DFT results

Q: What does HSE06 give for Ti4TaNbP2 (#38)?
A: The polycrystalline P-wave velocity is 6.698 km s⁻¹, the transverse elastic wave velocity in the polycrystal is 3.740 km s⁻¹ and the Debye temperature from elastic constants is 499.1 K.

Q: What does CHGNet 0.3.0 (machine-learned potential) give for KH (#225)?
A: The polycrystalline P-wave velocity is 5.139 km s⁻¹, the transverse elastic wave velocity in the polycrystal is 2.549 km s⁻¹ and the Debye temperature from elastic constants is 295.8 K.

Task: estimate the LDA result for Li3TeF (#221).
Answer: polycrystalline P-wave velocity 4.885 km s⁻¹, transverse elastic wave velocity in the polycrystal 2.973 km s⁻¹ and Debye temperature from elastic constants 406.9 K

Task: estimate the PET-OMat-S (machine-learned potential) result for Ga4PBi3 (P-43m).
Answer: polycrystalline P-wave velocity 3.229 km s⁻¹, transverse elastic wave velocity in the polycrystal 1.779 km s⁻¹ and Debye temperature from elastic constants 189.8 K

Task: estimate the PET-OMat-S (machine-learned potential) result for Fe3PtN (Pm-3m).
Answer: polycrystalline P-wave velocity 4.851 km s⁻¹, transverse elastic wave velocity in the polycrystal 2.356 km s⁻¹ and Debye temperature from elastic constants 349.1 K

Task: estimate the r2SCAN result for Co2PdNi (#187).
Answer: polycrystalline P-wave velocity 5.580 km s⁻¹, transverse elastic wave velocity in the polycrystal 2.711 km s⁻¹ and Debye temperature from elastic constants 397.1 K

Task: estimate the PBEsol result for TaFePt2 (#139).
Answer: polycrystalline P-wave velocity 4.945 km s⁻¹, transverse elastic wave velocity in the polycrystal 2.701 km s⁻¹ and Debye temperature from elastic constants 368.1 K

Q: What does SevenNet-l3i5 (machine-learned potential) give for MoMnIrSi (#216)?
A: The polycrystalline P-wave velocity is 5.100 km s⁻¹, the transverse elastic wave velocity in the polycrystal is 2.279 km s⁻¹ and the Debye temperature from elastic constants is 322.6 K.

Task: estimate the PBEsol result for Sc6O3N2 (#12).
Answer: polycrystalline P-wave velocity 8.577 km s⁻¹, transverse elastic wave velocity in the polycrystal 5.117 km s⁻¹ and Debye temperature from elastic constants 736.5 K

Q: What does MACE-MPA-0 (machine-learned potential) give for PtSe2 (#205)?
A: The polycrystalline P-wave velocity is 3.714 km s⁻¹, the transverse elastic wave velocity in the polycrystal is 1.801 km s⁻¹ and the Debye temperature from elastic constants is 222.0 K.

Q: What does HISS give for BeZn2CdSeTe3 (#8)?
A: The polycrystalline P-wave velocity is 3.983 km s⁻¹, the transverse elastic wave velocity in the polycrystal is 2.159 km s⁻¹ and the Debye temperature from elastic constants is 239.5 K.

Q: What does PET-MAD-S 1.6 (machine-learned potential) give for cubic BaF2 (#225)?
A: The polycrystalline P-wave velocity is 4.488 km s⁻¹, the transverse elastic wave velocity in the polycrystal is 2.404 km s⁻¹ and the Debye temperature from elastic constants is 295.6 K.
In experiments on it, the longitudinal speed of sound is 4.342 km/s (fluorite, 298 K, Hill average, pulse superposition), the transverse speed of sound is 2.28 km/s (fluorite, polycrystal) and the Debye temperature is 286 K (fluorite, low-temperature limit).

Task: estimate the MACE-MPA-0 (machine-learned potential) result for Ba2RuAlO6 (Fm-3m) (remark: not the ground state).
Answer: polycrystalline P-wave velocity 6.190 km s⁻¹, transverse elastic wave velocity in the polycrystal 3.421 km s⁻¹ and Debye temperature from elastic constants 486.1 K

Task: estimate the PBEsol result for MoNi4 (#12).
Answer: polycrystalline P-wave velocity 5.830 km s⁻¹, transverse elastic wave velocity in the polycrystal 2.773 km s⁻¹ and Debye temperature from elastic constants 410.9 K

Task: estimate the HSE06 result for lime (CaO).
Answer: polycrystalline P-wave velocity 8.115 km s⁻¹, transverse elastic wave velocity in the polycrystal 4.887 km s⁻¹ and Debye temperature from elastic constants 670.7 K
In experiments on it, the longitudinal speed of sound is 8.211 km/s (rock salt, 298 K, Hill average of single-crystal constants, pulse ultrasonics), the transverse speed of sound is 4.739 km/s (rock salt, 273 K, Hill average of single-crystal constants, ultrasonic pulse) and the Debye temperature is 648 K (from elastic constants at 80-270 K).

Q: What does PET-MAD-S 1.6 (machine-learned potential) give for YZrZn2 (#225)?
A: The polycrystalline P-wave velocity is 4.042 km s⁻¹, the transverse elastic wave velocity in the polycrystal is 1.821 km s⁻¹ and the Debye temperature from elastic constants is 223.4 K.

Q: What does MACE-MPA-0+D3(BJ) (machine-learned potential) give for Al11InP2Sb10 (#38)?
A: The polycrystalline P-wave velocity is 4.834 km s⁻¹, the transverse elastic wave velocity in the polycrystal is 2.510 km s⁻¹ and the Debye temperature from elastic constants is 276.6 K.

Task: estimate the r2SCAN result for W3P2N (#155).
Answer: polycrystalline P-wave velocity 5.690 km s⁻¹, transverse elastic wave velocity in the polycrystal 2.885 km s⁻¹ and Debye temperature from elastic constants 408.0 K

Task: estimate the PBEsol result for MnCu2Zn6 (C2/m) (remark: not the ground state).
Answer: polycrystalline P-wave velocity 4.433 km s⁻¹, transverse elastic wave velocity in the polycrystal 2.037 km s⁻¹ and Debye temperature from elastic constants 290.4 K

Task: estimate the PBEsol result for ZrMoO4 (#65).
Answer: polycrystalline P-wave velocity 7.686 km s⁻¹, transverse elastic wave velocity in the polycrystal 3.870 km s⁻¹ and Debye temperature from elastic constants 564.2 K

Q: What does PBEsol give for Sr4Cu4BiSb3 (Imm2)?
A: The polycrystalline P-wave velocity is 3.935 km s⁻¹, the transverse elastic wave velocity in the polycrystal is 2.335 km s⁻¹ and the Debye temperature from elastic constants is 261.4 K.

Task: estimate the PBEsol result for GaAl4As5 (#119).
Answer: polycrystalline P-wave velocity 5.584 km s⁻¹, transverse elastic wave velocity in the polycrystal 3.164 km s⁻¹ and Debye temperature from elastic constants 369.4 K

Task: estimate the MACE-MPA-0 (machine-learned potential) result for TiW2Mn (#216).
Answer: polycrystalline P-wave velocity 5.471 km s⁻¹, transverse elastic wave velocity in the polycrystal 2.787 km s⁻¹ and Debye temperature from elastic constants 377.1 K

Q: What does HSE06 give for Ba3Sr2Ca (#6)?
A: The polycrystalline P-wave velocity is 2.438 km s⁻¹, the transverse elastic wave velocity in the polycrystal is 1.390 km s⁻¹ and the Debye temperature from elastic constants is 117.4 K.